First-principles data

crystal & space group & functional & result & lab value \\
\hline
monoclinic LiRhSi4Y4 & #11 & r2SCAN & density 4.77 g/cm³; energy above competing phases 20 meV/atom; cohesive energy 5.10 eV/atom; states at Fermi level 0.39 per eV per atom & - \\
triclinic Ag2AsO6Rh & #2 & r2SCAN & largest atomic moment 0.66 μB; magnetisation 0.00 T; lead of parallel spins over the best other order -12 meV per magnetic atom & - \\
tetragonal SbTaTi & #139 & PBE & density 9.86 g/cm³; cohesive energy 5.69 eV/atom; states at Fermi level 0.59 per eV per atom & - \\
rhombohedral F12Mg3Ni2 & #146 & r2SCAN+U & volume 11.0 Å³ per atom & - \\
Hg4F9 & R-3m & r2SCAN & density 8.94 g/cm³; energy above competing phases 62 meV/atom; cohesive energy 2.20 eV/atom & - \\
triclinic Cl6PtS2 & #2 & r2SCAN+D4 & formation energy -0.44 eV per atom & - \\
orthorhombic MnO2 (manganese dioxide) & #60 & r2SCAN & largest atomic moment 2.40 μB; magnetisation 0.00 T; lead of parallel spins over the best other order -46 meV per magnetic atom & MnO2 (rutile, P42/mnm): ordered moment 2.34 μB (for Mn, neutron scattering) \\
triclinic Ag2Cl13Fe3 & #1 & r2SCAN+rVV10 & volume 26.4 Å³ per atom & - \\
monoclinic AcCs2I6K & #14 & HSE06 & theoretical least direct gap 4.99 eV & - \\
trigonal RbInMo2O8 (rubidium indium molybdate) & #164 & HSE06 & theoretical least direct gap 5.85 eV; density 3.72 g/cm³; energy above competing phases -52 meV/atom & - \\
tetragonal Be2CoV & #139 & r2SCAN & largest atomic moment 1.07 μB; magnetisation 0.00 T; size of the spin polarisation at Fermi level 0.0 %; lead of parallel spins over the best other order -34 meV per magnetic atom & - \\
KFe(CN)2 & C2/m & r2SCAN & largest atomic moment 2.64 μB; magnetisation 0.00 T; lead of parallel spins over the best other order -32 meV per magnetic atom & - \\
tetragonal GdO4Pa & #141 & r2SCAN & largest atomic moment 6.88 μB; magnetisation 0.00 T; lead of parallel spins over the best other order -1 meV per magnetic atom & - \\
triclinic Cu2Mn5O12 & #2 & r2SCAN+U & largest atomic moment 2.73 μB; magnetisation 0.27 T; lead of parallel spins over the best other order -4 meV per magnetic atom & - \\
CoBe2B2 & Immm & r2SCAN & bulk modulus 206 GPa & - \\
K2CaSnI6 & P21/m & r2SCAN & formation energy -1.37 eV per atom & - \\